Simulation summary

In2CoSn [P3m1] by PBE => energy of formation 0.2 eV per atom
Nb3AsP2 [Cm], Cm order with 50% unlike pairs by PET-OMAD-S (machine-learned potential) => volume 16 Å³ per atom
Mo6SnS8 Chevrel phase by PBE => energy of formation -0.7 eV per atom
Sn2GeSe3 [P-3m1], -3% biaxial strain in the (10-10) plane by PBE => volume 25 Å³ per atom
In3Ga5N8 [#6], +0.5% biaxial strain in the (001) plane by LDA => calculated band gap 0.8 eV
Bi4AsO4I [C2/m], +1.5% uniaxial strain along [001] by PBEsol => energy relative to the unstrained cell 1.135 meV/atom, uniaxial stress, positive in tension 1.206 GPa
B3 aluminium arsenide by r2SCAN => bulk modulus 76 GPa [experimental value: bulk modulus 74 GPa (X-ray diffraction in a diamond anvil cell)]
SiSn [#166] by LDA => lowest optical phonon at the zone centre (negative if imaginary) 62.20 cm⁻¹
BAl5N5P [#156] by PET-OMAD-S (machine-learned potential) => lowest optical phonon at the zone centre (negative if imaginary) 95.22 cm⁻¹
LiAg3H4F8 [R-3m], at 1.5 GPa by PBEsol => volume 12 Å³ per atom
Cu2InScO4 [#164] by PBE => mean electron mass 0.48 electron masses
AgLiNb2O6 [#146], on the lattice of NaLiNb2O6 by mBJ (remark: doubtful) => hole mass (harmonic mean over directions) 2.564 m_e
LiFeNO4 [#62] by HSE06 (remark: not the ground state) => net moment 0.6 μB per atom
ScTaO4 (scandium orthotantalate) [#115], on the lattice of YTaO4 by PBE0 => calculated band gap 4.8 eV
GaAlN2 [R-3m] by PET-OMAD-S+D3(BJ) (machine-learned potential) => volume 9 Å³ per atom
TaNb2CN2 [#44], -2% biaxial strain in the (010) plane by PBE => volume 11 Å³ per atom